DFT results

When AuMoTi2 [Fm-3m, #225] is calculated with BEEF-vdW (remark: without LO-TO splitting), the top optical phonon is 230 cm-1.
We ran DFT (PBEsol) on Mg2YSi2 [P4/mmm] (+1.6% biaxial strain in the (001) plane) (remark: without LO-TO splitting) and found that its top optical phonon is 479 cm-1.
When MgRbP [P4/nmm, #129] is calculated with PET-OMat-S (machine-learned potential) (remark: without LO-TO splitting), the top optical phonon is 329 cm-1.
When Al2AgNaS4 [I-4, #82] is calculated with CHGNet 0.3.0 (machine-learned potential) (remark: without LO-TO splitting), the top optical phonon is 359 cm-1.
We ran DFT (PBEsol) on Ga3Pd2Ca [P6/mmm, #191] (remark: without LO-TO splitting) and found that its top optical phonon is 263 cm-1.
When Al2WO6 [P-31m] is calculated with PET-MAD-S 1.6 (machine-learned potential) (remark: without LO-TO splitting), the top optical phonon is 864 cm-1.
When TiNbTa [Imma, #74] is calculated with MACE-MPA-0 (machine-learned potential) (remark: without LO-TO splitting), the top optical phonon is 244 cm-1.
We ran PET-OMat-S+D3(BJ) (machine-learned potential) on SnTiS4 [P3m1, #156] (-2% biaxial strain parallel to (0001)) (remark: without LO-TO splitting) and found that its top optical phonon is 388 cm-1.
When TiPtSe3Te [P3m1] (on the lattice of HfPtSe3Te) is calculated with rVV10 (remark: without LO-TO splitting), the top optical phonon is 237 cm-1.
We ran DFT-LDA on AgSnGe [F-43m, #216] (lattice parameters set to SnPtGe values) (remark: without LO-TO splitting) and found that its top optical phonon is 169 cm-1.
When Sn3Ge2 [Imm2] (at 1 GPa) is calculated with PET-OMat-S (machine-learned potential) (remark: without LO-TO splitting), the top optical phonon is 225 cm-1.
We ran r2SCAN meta-GGA on HfAuAgLi2S4 [I222, #23] (remark: without LO-TO splitting) and found that its top optical phonon is 379 cm-1.
When Ta5Rh [P4/mmm] (+2% biaxial strain in the (001) plane, other dimensions held) is calculated with r2SCAN meta-GGA (remark: without LO-TO splitting), the top optical phonon is 178 cm-1.
We ran CHGNet 0.3.0 (machine-learned potential) on ordered In0.25Ga0.75P0.25As0.75 [R3m, #160] (uniaxially strained by +3% along [1-100]) (remark: without LO-TO splitting) and found that its top optical phonon is 223 cm-1.
When chalcopyrite CdSiAs2 [I-42d] (+2% biaxial strain in the (100) plane, other dimensions held) is calculated with r2SCAN meta-GGA (remark: without LO-TO splitting), the top optical phonon is 367 cm-1.
We ran r2SCAN meta-GGA on kesterite SnZnCu2S4 (uniaxially strained by +3% along [001], zero transverse strain) (remark: without LO-TO splitting) and found that its top optical phonon is 331 cm-1. Measurements on unstrained SnZnCu2S4 (I-4) find a highest zone-centre phonon of 352 cm⁻¹ (single crystal, polarised Raman scattering).